DFT results

- rhombohedral BIrO₃ in R3̄c: DFT-PBEsol E_form -1.48 eV per atom
- cubic BaKP in F4̄3m, -1.2% biaxial strain in the (110) plane: DFT (LDA) m_e* 0.24 m0
- monoclinic Co₃FeV₂ in C2, +1.5% biaxial strain in the (001) plane: DFT-r2SCAN (remark: doubtful) density of states within about 0.2 eV of the Fermi energy 0.937 states/eV per atom, spin polarisation in the vicinity of the Fermi level -29.68 %, maximum spin magnetic moment on a single atom 2.496 Bohr magnetons
- TmMn2Ge2 in I4/mmm: DFT-r2SCAN net magnetization 1.83 Bohr magnetons per atom
- orthorhombic Cu₄MnPd₃ in Immm: PBEsol+DMFT calculated energy band gap 0.00 eV
- CdWN2 in P63/mmc, on the lattice of ZnWN2: DFT (LDA) harmonic average of the effective mass of holes over crystal directions 0.804 m0
- HgO in P3221: DFT (LDA) calculated energy band gap 1.43 eV [experimental value: HgO (Pnma): band gap = 1.9 eV (powder)]
- Ti4AlCN2 in P-6m2: DFT-r2SCAN calculated energy band gap 0.00 eV
- cubic Au₂CaMn in Fm3̄m: r²SCAN+SOC net magnetization 1.14 Bohr magnetons per atom
- tetragonal ClO₄Sb₂Sc in P4/mmm: LAK volume 15.2 Å3/atom
- C12H16Cl2AuN4O2 in P-1: rVV10 (remark: doubtful: a missing or small moment may come from starting with too little spin, or none) E_form -0.22 eV per atom
- cubic Cr₃Pt in Pm3̄m: DFT (LDA) volume 12.0 Å3/atom [experimental value: Cr3Pt (Pm-3n): volume = 13.03 Å³/atom (diffraction)]
- LuAlH6 in R-3m, on the lattice of NdAlH6: HSEsol calculated energy band gap 2.70 eV
- tetragonal CLaMn₂Si₂ in P4/mmm, spins alternating (100) planes: TM (remark: doubtful: it includes the strain energy of another functional's geometry) energy relative to the FM-initialized state 19.72 meV per Mn atom
- monoclinic Al₃As₃Ga₃PSb₂ in Cm, -1.5% uniaxial strain along [100]: PBEsol0 calculated energy band gap 1.98 eV
- tetragonal In₈NiSc₂ in P4/mmm: SG4 density of states within about 0.4 eV of the Fermi energy 0.416 states/eV per atom
- hexagonal N₈Pb₃Si₃ in P6̄, -1.6% biaxial strain in the (0001) plane: DFT-HSE06 calculated energy band gap 1.45 eV
- tetragonal CuNa₅O₂Te in P4/mmm: DFT-HSE06 calculated energy band gap 2.70 eV
- tetragonal Mg₅Pd₄Pt in P4/mmm: WC calculated energy band gap 0.00 eV
- orthorhombic Cu₂Na₄PSb in Amm2: DFT-PBEsol transverse sound velocity v_t of the polycrystalline aggregate 2.192 km s⁻¹, Debye characteristic temperature from elastic data 260.5 K
- rhombohedral AlNi₂PtSc₄ in R3̄m, -1.5% biaxial strain in the (0001) plane: DFT-PBEsol volume 16.6 Å3/atom
- rhombohedral NiO₆Sb₂Sr in R3, on the lattice of SrPdSb2O6: DFT-PBEsol m_e* 1.97 m0
- orthorhombic Cr₆HfN₈Zr in Fmmm, on the lattice of HfZrTi6N8: DFT-r2SCAN net magnetization 1.09 Bohr magnetons per atom
- monoclinic Ga₄SSe₃ in Cm, Cm order with 50% unlike pairs: DFT (LDA) (remark: doubtful: it includes the strain energy of another functional's geometry) energy difference ΔE with respect to the Cm arrangement having 39% dissimilar-atom pairs -2.579 meV per atom